Compound & Space group & Case & Method & Bulk modulus [GPa] & experiment \\
\hline
FeMgPd$_{6}$ & #65 & - & EAM (force field) & 160 & - \\
Y2Ag5Si2 & P4/mmm & - & hybrid DFT (HSE06) & 83 & - \\
CaCu & Pm-3m & - & DFT-PBEsol & 43 & - \\
Ba$_{2}$GeMg$_{6}$Si$_{2}$ & #8 & - & PET-OMat-S (machine-learned potential) & 40 & - \\
InAs & Pa-3 & - & DFT (r2SCAN) & 56 & InAs (4-coordinated, F-43m): bulk modulus = 59.2 GPa \\
Ge$_{3}$Y & #139 & - & MACE-MPA-0 (machine-learned potential) & 58 & - \\
ZrV3Co4Ge4 & Pm & - & MACE-MPA-0 (machine-learned potential) & 177 & - \\
Ga$_{2}$LaSi$_{2}$ & #164 & - & WC & 75 & - \\
A-type La$_{2}$O$_{3}$ & - & - & PET-OMat-S (machine-learned potential) & 113 & bulk modulus = 102 GPa (powder, high-pressure X-ray diffraction) \\
BaCu$_{2}$Ni & #166 & - & DFT (r2SCAN) & 64 & - \\
CsScTe2 & Ama2 & on the lattice of CsAlTe2 & DFT-PBEsol & 8 & - \\
LaPbRu & #129 & - & hybrid DFT (HSE06) & 66 & - \\